Computed values

At the PET-OMAD-S (machine-learned potential) level, a SrH2(110) slab (Fm-3m, cubic) (thickness t = 10.4 Å) shows a γ_surf of 0.56 J/m². According to PBE, SrAg5 (P6/mmm, hexagonal) has a V/N of 22.3 Å³/atom. Measurements on it find a volume of 21.47 Å³/atom (diffraction). At the HSE06 level, a KCdCl3(010) slab (Pnma, orthorhombic) (thickness t = 4.1 Å) shows an ionization energy of 8.52 eV. According to optB88-vdW, a neutral Ge vacancy (site 2 of 4) in Si3Ge5 (Pmm2) (under +0.75% of biaxial strain in the (100) plane ({110} on the underlying cubic axes), 32-atom cell, Ge-rich) (remark: doubtful: it includes the strain energy of another functional's geometry) has an energy of formation of 1.99 eV. At the PBEsol level, the (11-20) surface of PtCoO2 (R-3m) (8.4 Å film) shows a γ_surf of 1.89 J/m². At the PBE level, Mn substituting for Ag in Ag (Fm-3m) (1 in 27) shows a total magnetization of the cell of 4.774 μ_B and a max. atomic spin moment m_s of 4.213 μ_B. According to rev-vdW-DF2, NbW3SSe7 (P3m1) (remark: doubtful) has a density of states within about 0.4 eV of the Fermi energy of 0.221 states/eV per atom. At the PBE+D3 level, the (11-20) surface of In3Ga2P3As2 (R3m) (6.1 Å film) shows an electron affinity (EA) of 4.68 eV. At the LDA level, a 2D form of WSSe (R3m, rhombohedral) (N = 2 layers) shows a directional harmonic mean hole mass ⟨1/m_h*⟩⁻¹ of 1.132 m_e. According to PBEsol, Mg3CdZn4O8 (P3m1) has a CBM effective mass of 0.21 m_e. At the HSE06@PBE level, Pb2STe (P3m1, trigonal) shows a calculated band-gap energy of 0.22 eV. According to rev-vdW-DF2, Hf2SSe3 (Pm) has a CBM effective mass of 0.43 m_e.